Calculated properties

When Hf8C5 (R-3m) is calculated with AM05, the density of states within about 0.4 eV of the Fermi level is 0.398 states/eV per atom. When wurtzite cadmium monosulfide (P63mc, No. 186) (+2% uniaxial strain parallel to [11-20]) is calculated with DFT (PBEsol), the mean transverse strain is -0.747 %. When rhombohedral zinc germanium dinitride (R3m, No. 160) is calculated with DFT (PBEsol), the volume is 11.5 Å³ per atom. In the lab, ZnGeN2 (Pna21) shows a volume of 11.40 Å³/atom (diffraction). We ran DFT (PBEsol) on LiSbS2 (C2/c) (+0.8% uniaxial strain along [010]) and found that its energy relative to the unstrained cell is 0.170 meV/atom and its uniaxial stress, positive in tension is 0.473 GPa. When cubic Fe2GeC4 (Fd-3m, No. 227) (fixed Fe2GeO4 cell) is calculated with DFT (PBEsol), the calculated band gap is 0.00 eV. We ran DFT (PBE) on tetragonal HgPbTe2 (mercury lead telluride) (P-4m2, No. 115) and found that its formation energy is -0.17 eV per atom. When orthorhombic potassium strontium orthovanadate (Pnma, No. 62) (biaxial ε_∥ = +1.5%, (100) plane) is calculated with PET-OMAD-S (machine-learned potential), the energy relative to the unstrained cell is 2.303 meV/atom and the mean in-plane stress, positive in tension is 1.549 GPa. When stannite Cu2CdSnS4 (I-42m) is calculated with DFT (PBEsol), the density is 4.866 g/cm³, the mean distance to the nearest neighbour is 2.334 Å, the lattice constant a is 5.537 Å, the lattice constant c is 10.83 Å and the mean distance from the S site to its 4 nearest neighbours is 2.385 Å. When it is measured, the density is 4.77 g/cm³ (tetragonal, calculated from X-ray cell) and a = 5.593, c = 10.844 Å (powder XRD). When tetragonal Sr2HfZrO6 (strontium hafnium zirconium oxide) (P4/mmm, No. 123) is calculated with DFT (PBEsol), the density is 6.447 g/cm³, the mean distance to the nearest neighbour is 2.222 Å, the lattice constant a is 4.114 Å, the lattice constant c is 8.231 Å and the mean distance from the Sr site to its 12 nearest neighbours is 2.910 Å. When RbFeMo2O8 (P-3m1) (-3% uniaxial strain along [1-100]) is calculated with PET-OMat-S (machine-learned potential), the volume is 18.3 Å³ per atom. When Al4PAs3 (Pmm2) is calculated with SevenNet-l3i5 (machine-learned potential), the lowest optical phonon at the zone centre (negative if imaginary) is 84.50 cm⁻¹. We ran DFT (PBEsol) on trigonal IrOTe (P3m1, No. 156) and found that its volume is 16.4 Å³ per atom. We ran DFT (PBEsol) on rhombohedral Ga3Al4P7 (gallium aluminum phosphide) (R3m, No. 160) (ordered R3m structure with 29% unlike-atom pairs) and found that its formation energy is -0.50 eV per atom. When tetragonal ordered Ga0.125Al0.875As (P-4m2, No. 115) (biaxial ε_∥ = +1%, (001) plane) is calculated with DFT (r2SCAN), the energy relative to the unstrained cell is 1.681 meV/atom and the mean in-plane stress, positive in tension is 1.165 GPa. When monoclinic PtPdSe4 (platinum palladium selenide) (P21/c, No. 14) is calculated with HSE03, the calculated smallest direct gap is 1.123 eV. When tetragonal ordered Hf0.5Zr0.5O2 (P-4m2, No. 115) (+0.8% uniaxial strain parallel to [110]) is calculated with PET-OMat-S+D3(BJ) (machine-learned potential), the volume is 11.2 Å³ per atom. We ran PET-MAD-S 1.6 (machine-learned potential) on hexagonal HfCd2 intermetallic (P63/mmc, No. 194) (biaxial ε_∥ = +1%, (0001) plane) and found that its energy relative to the unstrained cell is 2.582 meV/atom and its mean in-plane stress, positive in tension is 1.984 GPa. We ran CHGNet 0.3.0 (machine-learned potential) on TaPO5 (C2/c) (-1.2% biaxial strain in the (100) plane) and found that its volume is 13.3 Å³ per atom. In the lab, unstrained TaPO5 (P21/c) shows a volume of 14.08 Å³/atom (diffraction). We ran PET-MAD-S 1.6 (machine-learned potential) on ZrTiO4 (Cmmm) (-2% biaxial strain in the (001) plane) and found that its energy relative to the unstrained cell is 11.08 meV/atom and its mean in-plane stress, positive in tension is -7.842 GPa. We ran PET-OMat-S (machine-learned potential) on C15 Pt2Sr (remark: without LO-TO splitting) and found that its highest zone-center phonon is 180 cm⁻¹. We ran DFT (r2SCAN) on NbW2Mo3 (Cmm2) (-1.5% biaxial strain in the (010) plane) and found that its longest distance from Mo to its first shell of neighbours is 3.219 Å and its strain normal to the (010) plane is 1.261 %. When trigonal Be2Cd4S3Se3 (P3m1, No. 156) is calculated with hybrid DFT (HSE06), the calculated band gap is 2.02 eV. We ran CHGNet 0.3.0 (machine-learned potential) on Ga2AsSb (Pmm2) (+2% biaxial strain in the (001) plane) and found that its volume is 26.9 Å³ per atom. We ran DFT (LDA) on monoclinic Sc2InN3 (scandium indium nitride) (C2/m, No. 12) and found that its volume is 11.4 Å³ per atom.